Calculated properties

According to PET-OMAD-S (machine-learned potential), D019 YAl3 [P63/mmc] (-2.4% biaxial strain in the (0001) plane) has an atomic volume of 18.5 Å^3/atom.
According to PET-OMAD-S (machine-learned potential), NbC [P-6m2, no. 187] has an atomic volume of 11.3 Å^3/atom. As measured, NbC (Fm-3m) has a volume of 11.16 Å³/atom (diffraction).
At the r²SCAN level, ZrOTe [F-43m] shows an atomic volume of 21.5 Å^3/atom.
According to GGA-PBEsol, FeNbO4 [Cmmm, no. 65] (-1% biaxial strain in the (001) plane) (remark: not the ground state) has an atomic volume of 10.9 Å^3/atom. Experimentally, unstrained FeNbO4 (P2/c) has a volume of 10.82 Å³/atom (diffraction).
At the MACE-MPA-0 (machine-learned potential) level, ordered PbZr0.5Ti0.5O3 [P4mm, no. 99] shows an atomic volume of 14.7 Å^3/atom.
According to PBE+D3(BJ), MoReTe4 [P-6m2] has an atomic volume of 24.2 Å^3/atom.
According to r2SCAN+D3(BJ), ordered In0.5Ga0.5S0.125Se0.875 [P3m1, no. 156] has an atomic volume of 26.6 Å^3/atom.
According to GGA-PBEsol, ordered Ge0.5Si0.5O2 [Cmmm, no. 65] (-2.4% uniaxial strain along [001]) has an atomic volume of 8.6 Å^3/atom.
According to PET-OMat-S (machine-learned potential), ordered Mg0.4Cd0.6Se0.2Te0.8 [Cm, no. 8] (+1.5% uniaxial strain along [010]) has an atomic volume of 34.2 Å^3/atom.
At the SevenNet-0 (machine-learned potential) level, BeAl [P-6m2] shows an atomic volume of 12.7 Å^3/atom.
According to GGA-PBE, ordered Zr0.75Hf0.25O2 [P-4m2, no. 115] (+0.75% biaxial strain in the (001) plane) has an atomic volume of 11.5 Å^3/atom.
At the GGA-PBEsol level, Hg3S2Te [P3m1] shows an atomic volume of 28.4 Å^3/atom.
According to GFN1-xTB (tight binding), ZrS3 [P21/m] (+2% biaxial strain in the (001) plane) (remark: doubtful: it relaxed to a cell whose proportions differ from the given one's by over 8%) has an atomic volume of 19.3 Å^3/atom.
According to PBE+U, KFeW2O8 [P-3m1, no. 164] has an atomic volume of 17.8 Å^3/atom.
According to DFT-LDA, pyrite-type PtP2 [Pa-3] has an atomic volume of 15.2 Å^3/atom. In the lab, it shows a volume of 15.40 Å³/atom (diffraction).
At the GGA-PBEsol level, TlSe-type In0.5Ga0.5Se (+1.5% biaxial strain in the (110) plane) shows an atomic volume of 25.0 Å^3/atom.